DFT results

compound  space group  method  isotropic shear modulus [GPa]  isotropic Young's modulus [GPa]  isotropic Poisson's ratio  elastic constant C11 [GPa]  elastic constant C12 [GPa]  elastic constant C13 [GPa]  experiment
Nb2AlC MAX phase  P63/mmc  r2SCAN0  112  281  0.255  308  135  126  shear modulus 117 GPa, Young's modulus 294 GPa (ceramic), Poisson's ratio 0.21
cubic cesium silver bismuth bromide  Fm-3m  PBE+D3  9.22  24.6  0.333  41.8  15.9  15.9  Young's modulus 22.6 GPa, C11 40.2 GPa (single crystal, 293 K, Brillouin light scattering), C12 17.63 GPa (single crystal, inelastic X-ray scattering)
Be2C  Fm-3m  PBEsol  237  514  0.0843  581  18.8  18.8  Young's modulus 340 GPa (ceramic, sintered), Poisson's ratio 0.1
aluminum nitride  -  BEEF-vdW  125  308  0.234  379  125  93.4  shear modulus 131 GPa, Young's modulus 345 GPa (bulk value), Poisson's ratio 0.237 (isotropic average of measured elastic constants), C11 410 GPa, C12 149 GPa, C13 98.9 GPa (single crystal, 300 K)
monoclinic AgAuTe4  P2/c  r²SCAN  18.3  45.8  0.254  59.1  22.5  22.2  -
alpha-NiS  P63/mmc  LAK  45.7  119  0.297  189  75.2  51.9  -
pyrite iron disulfide  -  vdW-DF3-opt2  142  332  0.167  420  38.8  38.8  shear modulus 132.5 GPa (pyrite, isotropic polycrystalline average), Young's modulus 299.9 GPa (pyrite), Poisson's ratio 0.15 (pyrite, isotropic polycrystalline average), C11 361 GPa (cubic, single crystal), C12 31 GPa (single crystal, ultrasonic)
silicon  -  r2SCANh  70.2  170  0.213  171  62.6  62.6  shear modulus 68.9 GPa, Young's modulus 165 GPa, Poisson's ratio 0.22 (298 K), C11 166 GPa (cubic, single crystal, 298 K), C12 63.9 GPa (diamond cubic, single crystal, 300 K, picosecond acoustics phonon imaging), C13 67.4 GPa (single crystal, sample axes, axes 1 and 2 not cube axes, laser ultrasonics group velocity)
zinc oxide  -  r2SCAN+D4  41.1  113  0.377  212  132  117  shear modulus 44.3 GPa, Young's modulus 124 GPa (wurtzite, Voigt average from measured single-crystal stiffnesses), Poisson's ratio 0.357 (zincite), C11 209.7 GPa (single crystal, 300 K), C12 121.1 GPa (single crystal), C13 105.1 GPa (single crystal, 300 K)
sillenite Bi12TiO20  -  HSE06+D3  37.8  95.7  0.265  144  30.0  30.0  C11 112 GPa (295 K, piezoelectric resonance), C12 26 GPa (295 K, piezoelectric resonance)
rock-salt YbSe  Fm-3m  B3LYP  34.4  82.4  0.200  105  16.1  16.1  -
AlB2-type scandium diboride  -  vdW-DF2  176  398  0.129  457  52.2  62.3  Young's modulus 480 GPa (experiment quoted from Levchenko et al.)
perovskite neodymium scandate  -  AM05  84.4  217  0.285  282  113  128  -
zinc aluminate spinel  -  PBE  100  256  0.274  273  146  146  shear modulus 95.1 GPa (gahnite, Voigt-Reuss-Hill average, Brillouin scattering), Young's modulus 230 GPa (ceramic), C11 295 GPa (spinel, single crystal, 298 K, Brillouin scattering), C12 163 GPa (spinel, single crystal, 298 K, Brillouin scattering)
skutterudite cobalt triarsenide  Im-3  LAK  91.7  212  0.155  235  35.9  35.9  -
B1 magnesium sulfide  -  vdW-DF-cx  55.1  133  0.209  151  39.1  39.1  -